DFT results

Task: estimate the GGA-PBE result for the neutral Ta vacancy (V_Ta) in tantalum tungsten nitride TaW2N3 (space group P-6m2, No. 187) (simulation box of 24 atoms).
Answer: average outward movement of the atoms coordinating the defect site 0.077 Å and maximum host-atom displacement 0.099 Å

Q: What does RPBE give for the Mn-Fe compound Mn2Fe3 (space group Fmmm, No. 69)?
A: The electronic DOS in a window of about ±0.2 eV centered on the Fermi energy is 1.189 states/eV per atom, the spin polarization ratio near the Fermi energy is 54.57 % and the largest local magnetic moment (spin contribution) is 2.149 μ_B.

Q: What does PBE+D3(BJ) give for a two-dimensional structure of tungsten telluride WTe2 (space group Pmn2_1, No. 31) (1-layer-thick film)?
A: The cleaving energy is 0.57 J/m².

Task: estimate the LDA result for a two-dimensional structure of ordered Zr0.5Ti0.5Te2 (space group P2/m, No. 10) (thickness of 2 layers).
Answer: cleaving energy 0.43 J/m²

Q: What does PBE+D3(BJ) give for a two-dimensional structure of 1T-TaS2 (1-layer-thick film)?
A: The cleaving energy is 0.59 J/m².

Q: What does GGA-PBE give for the mercury manganese oxide HgMnO3 (space group Pm-3m, No. 221) (remark: doubtful)?
A: The electronic DOS in a window of about ±0.4 eV centered on the Fermi energy is 0.337 states/eV per atom and the spin polarization ratio near the Fermi energy is 59.11 %.

Q: What does GGA-PBE give for a two-dimensional structure of aluminum nitride AlN?
A: The calculated Eg is 2.90 eV.

Q: What does GGA-PBE give for a sheet of In8Se4TeS3?
A: The conduction band minimum below the vacuum level is 4.46 eV.

Q: What does GGA-PBE give for a (010) slab of cobalt nickel silicide CoNiSi (space group Pnma, No. 62) (7.3 Å slab) (remark: doubtful: it includes the strain energy of another functional's geometry)?
A: The E_surf is 2.26 J/m².

Task: estimate the PET-MAD-S 1.6 (machine-learned potential) result for the neutral Zr vacancy (V_Zr) in zirconium tantalum aluminum carbide ZrTaAlC (space group P-3m1, No. 164) (32-atom supercell, referenced to the pure elements).
Answer: E_f 4.95 eV

Task: estimate the GGA-PBE result for a Zn atom occupying a Ga lattice site (Zn_Ga) in indium gallium aluminum nitride In2GaAlN4 (space group I-4, No. 82) (on 1 of 4 sublattice sites) (remark: doubtful).
Answer: calculated maximum gap around the Fermi energy 0.765 eV

Q: What does HSE06@PBE give for GaAlSb2 (space group R3m)?
A: The calculated maximum gap around the Fermi energy is 0.802 eV and the calculated ε(lowest unoccupied) − ε(highest occupied) is 0.802 eV.

Q: What does r²SCAN give for the (001) surface of InNbO4 (space group P2/c) (7.7 Å film)?
A: The average nearest-neighbor distance ⟨dNN⟩ is 1.930 Å, the geometric slab thickness excluding atomic radii is 6.844 Å and the closest atom–atom distance is 1.807 Å.

Task: estimate the LDA result for ThPt2Si2 (space group P4/nmm) (remark: doubtful: it includes the strain energy of another functional's geometry).
Answer: formation energy from the elements -1.17 eV per atom

Q: What does PBE+D3(BJ) give for a sheet of Sb6STe8 (space group C2/m) (2 layers)?
A: The calculated Eg (direct) is 0.481 eV.

Q: What does vdW-DF-cx give for the ruthenium nickel silicide RuNiSi4 (space group P4/mmm, No. 123)?
A: The electronic DOS in a window of about ±0.4 eV centered on the Fermi energy is 0.352 states/eV per atom.

Task: estimate the GGA-PBE result for the (110) anatase TiO2 surface (5.3 Å slab) (remark: doubtful: it includes the strain energy of another functional's geometry).
Answer: E_surf 0.90 J/m²
Experimentally, TiO2 (anatase, I41/amd) has a mean surface energy of 0.7 J/m².

Task: estimate the PET-MAD-S 1.6 (machine-learned potential) result for the (11-20) Nb2CN surface (space group P3m1, No. 156) (8.3 Å slab).
Answer: E_surf 1.83 J/m²

Q: What does LDA give for a two-dimensional structure of Sn2AsPCl2 (space group Pm, No. 6) (1-layer-thick film) (remark: doubtful)?
A: The E_vac − E_VBM is 5.94 eV.

Task: estimate the PET-MAD-S 1.6 (machine-learned potential) result for the scandium indium aluminum nitride Sc3In2AlN6 (space group C2/m, No. 12).
Answer: formation energy from the elements -1.28 eV per atom

Task: estimate the HSE06@PBE result for the zinc tin oxide ZnSnO3 (space group C2/m, No. 12).
Answer: calculated Eg 2.33 eV
Experimentally, ZnSnO3 (R-3) has an optical gap of 3.7 eV (at an unstated temperature, by optical absorption).

Q: What does LDA give for a two-dimensional structure of Ge4STeSe2 (remark: doubtful)?
A: The E_vac − E_VBM is 4.34 eV.

Task: estimate the GFN1-xTB (tight binding) result for the neutral Si vacancy (V_Si) (site 3 of 4) in GeSi2C3 (space group Cm, No. 8) (simulation box of 36 atoms).
Answer: electronic DOS in a window of about ±0.4 eV centered on the Fermi energy 0.300 states/eV per atom

Q: What does vdW-DF2 give for a (100) slab of magnesium zinc oxide Mg5ZnO6 (space group C2/m, No. 12) (12.7 Å slab)?
A: The conduction band minimum below the vacuum level is 1.79 eV.